Electron mass, by material and method

diamond cubic Si: calculated: HSE06 with spin-orbit coupling where it matters, over all directions 0.27 m_e; r2SCAN 0.28 m_e; PBE 0.269 m_e | experiment: 1.1 m_e (mean value); 0.26 m_e (diamond, 300 K); 1.08 m_e (density-of-states)
zinc-blende InN: calculated: HSE06 + SOC 0.059 m_e | experiment: 0.04 m_e (zincblende)
t-Te: calculated: r2SCAN 0.095 m_e; r2SCAN+D3(BJ) 0.061 m_e | experiment: 0.08 m_e
CdSb (Pbca): calculated: r2SCAN+rVV10 0.16 m_e | experiment: 0.15 m_e (density-of-states)
Bi2Te3 (R-3m): calculated: HSE06 with spin-orbit coupling where it matters, over all directions 0.12 m_e; revPBE+D3(BJ) 0.096 m_e; GLLB-SC 0.111 m_e; r2SCAN+rVV10 0.121 m_e; r2SCAN+D3(BJ) 0.109 m_e; r2SCAN+D4 0.126 m_e | experiment: 0.58 m_e (tetradymite, density-of-states)
rock-salt AgBr: calculated: LDA 0.175 m_e; r2SCAN+D3(BJ) 0.217 m_e; PBEsol 0.183 m_e; optB88-vdW 0.197 m_e; r2SCAN 0.219 m_e; PW91 0.195 m_e; r2SCAN+rVV10 0.22 m_e; PBE 0.196 m_e | experiment: 0.29 m_e (polaron); 0.288 m_e (rocksalt, polaron mass, cyclotron resonance); 0.289 m_e (polaron mass, cyclotron resonance)
chalcopyrite CdSnAs2: calculated: HSE06 + SOC 0.028 m_e | experiment: 0.02 m_e (chalcopyrite, magnetic susceptibility); 0.015 m_e (chalcopyrite, 300 K)
half-Heusler TiNiSn: calculated: PBE 0.76 m_e; MS2 0.69 m_e; WC 0.764 m_e; LAK 0.808 m_e; PBEsol 0.735 m_e; r2SCAN 0.784 m_e; HSE06 with spin-orbit coupling where it matters, over all directions 0.6 m_e | experiment: 1.9 m_e (half-Heusler, polycrystal, 1.3e+19 carriers per cm³, 298 K, density-of-states, derived from Seebeck coefficient and carrier density, minor Ti6Sn5 and Sn phases, Seebeck and Hall)
diamond-cubic Ge: calculated: HSE06 with spin-orbit coupling where it matters 0.12 m_e; HSE06 with spin-orbit coupling where it matters, over all directions 0.12 m_e; r2SCAN 0.06 m_e | experiment: 0.082 m_e (light electrons (smaller of two masses)); 1.64 m_e (heavy electrons (larger of two masses)); 0.08 m_e (smallest effective mass); 0.12 mₑ (a conductivity mass)
zinc-blende CdTe: calculated: LAK 0.09 m_e; mBJ 0.143 m_e; PBEsol 0.054 m_e; revPBE+D3(BJ) 0.071 m_e; r2SCAN+D3(BJ) 0.092 m_e; rSCAN 0.088 m_e; LDA 0.049 m_e; PBE 0.055 m_e | experiment: 0.096 m_e (cubic); 0.11 m_e (298 K); 0.106 m_e; 0.1 m_e (zincblende, 300 K)
chalcopyrite CuInSe2 (I-42d): calculated: HSE06 + SOC 0.087 m_e | experiment: 0.09 m_e (n-type); 0.08 m_e (chalcopyrite, Shubnikov-de Haas effect); 0.077 m_e (Shubnikov-de Haas oscillations)
Bi2O2Se (I4/mmm): calculated: HISS+SOC 0.208 m_e; HSE06 0.186 m_e; PBE 0.165 m_e; LDA 0.147 m_e; PBEsol 0.159 m_e; PBEsol+D3(BJ) 0.16 m_e; r2SCAN+D3(BJ) 0.179 m_e; r2SCAN 0.186 m_e | experiment: 0.14 m_e (body-centred tetragonal, single crystal, in the basal plane, 10 K, ARPES); 0.13 m_e (in the basal plane, Shubnikov-de Haas oscillations); 0.17 m_e (tetragonal anti-ThCr2Si2 type, single crystal, in the basal plane, Shubnikov-de Haas)